Task: estimate the r²SCAN result for AuSbSe2 (No. 166).
Answer: volume per atom 30 A^3/atom

Q: What does r²SCAN give for AgAlSe2 (P-4m2) (+0.75% biaxial strain in the (001) plane)?
A: The volume per atom is 25 A^3/atom.
Experimentally, unstrained AgAlSe2 (I-42d) has a volume of 23.83 Å³/atom (diffraction).